{"compound": "thallium tetrathiophosphate", "space_group": "#62", "method": "r²SCAN+rVV10", "unit-cell parameter a [angstrom]": 8.758, "b [angstrom]": 10.754, "c-axis lattice parameter [angstrom]": 8.992, "experiment": "a = 8.733, b = 10.849, c = 8.959 Å (diffraction, on the paper's own axes)"}
{"compound": "Th3Si2", "space_group": "P4/mbm", "method": "vdW-DF2", "formation energy per atom [eV/atom]": -0.50, "experiment": "formation enthalpy = -279.6 kJ/mol (298 K)"}
{"compound": "spinel Sn3N4", "space_group": "Fd-3m", "method": "HSE", "formation energy per atom [eV/atom]": 0.22}
{"compound": "permingeatite (Cu3SbSe4)", "method": "r²SCAN0", "mean atomic volume [Å³/atom]": 22.5, "experiment": "volume = 22.59 Å³/atom (diffraction)"}
{"compound": "EuCdGeS4", "space_group": "#40", "method": "r²SCAN", "m_spin(Eu) [μ_B]": 6.78}
{"compound": "gallium(III) arsenide", "method": "r²SCANh", "unit-cell parameter a [angstrom]": 5.656, "experiment": "a = 5.64 Å (zinc-blende)"}
{"compound": "rutile SnO2", "space_group": "P42/mnm", "method": "r²SCAN+D4", "unit-cell parameter a [angstrom]": 4.748, "c-axis lattice parameter [angstrom]": 3.197, "experiment": "a = 4.737, c = 3.186 Å (rutile, low temperature)"}
{"compound": "GdIn3", "space_group": "#221", "method": "PBE+D3", "m_spin(Gd) [μ_B]": 7.01}
{"compound": "cattierite (cobalt disulphide)", "method": "revPBE", "net magnetic moment μ [μB per atom]": 0.33, "experiment": "saturation moment per atom = 0.28 μB (pyrite)"}
{"compound": "fluorite CdF2", "space_group": "Fm-3m", "method": "HSE06+D3", "formation energy per atom [eV/atom]": -2.31, "experiment": "formation enthalpy = -700 kJ/mol (298 K, thermochemical tables)"}
{"compound": "tetragonal AGS", "method": "vdW-DF2", "C33 [GPa]": 58.9, "C44 [GPa]": 22.6, "C66 [GPa]": 25.4, "experiment": "C33 = 75.8 GPa (tetragonal, single crystal, 298 K), C44 = 24.1 GPa (tetragonal, single crystal, 298 K), C66 = 30.8 GPa (chalcopyrite, Brillouin scattering)"}
{"compound": "Sr2SnS3F2", "space_group": "#62", "method": "PBE0", "calculated minimum direct energy gap [eV]": 3.99}
{"compound": "corundum-type V2O3", "space_group": "R-3c", "method": "vdW-DF3-opt2", "net magnetic moment μ [μB per atom]": 0.44}
{"compound": "monoclinic NaSbS2", "space_group": "C2/c", "method": "r²SCAN+rVV10, corrected for spin-orbit coupling", "formation energy per atom [eV/atom]": -0.81}
{"compound": "Ce8Sb2S15", "space_group": "#110", "method": "GGA-PBEsol", "formation energy per atom [eV/atom]": -1.66}
{"compound": "inverse spinel NiFe2O4", "space_group": "Imma", "method": "vdW-DF2", "bulk modulus K [GPa]": 156, "experiment": "NiFe2O4 (trevorite, Fd-3m): bulk modulus = 182.3 GPa (adiabatic, ultrasonic)"}